Within r²SCAN+rVV10, Tl$_{3}$AgTe$_{2}$ (space group P2$_{1}$/c, monoclinic) is found to have a heat of formation of -0.30 eV per atom. In experiments on it, the formation enthalpy is -147.3 kJ/mol (298 K, EMF).

Within r²SCAN, LiCu$_{2}$Ge (space group Fm$\bar{3}$m, cubic) is found to have a modulus of elasticity in shear of 45 GPa and a tensile modulus of 118 GPa.

LaCu$_{2}$Sb$_{2}$ (space group Cmcm, orthorhombic) was studied in r²SCAN+rVV10, where its elongation of the equilibrium crystal shape equals 1.05, its equilibrium morphology flatness equals 1.01, its area-weighted mean surface energy from the Wulff construction equals 1.014 J/m², its E$_{form}$ (5 nm NP) equals -0.445 eV per atom and its sphericity of the Wulff shape equals 0.95.

Within r²SCAN, the (10$\bar{1}$0) 4H-silicon carbide surface is found to have an E$_{surf}$ of 3.17 J/m². Experiment gives SiC (hexagonal, P63mc) a mean surface energy of 3 J/m².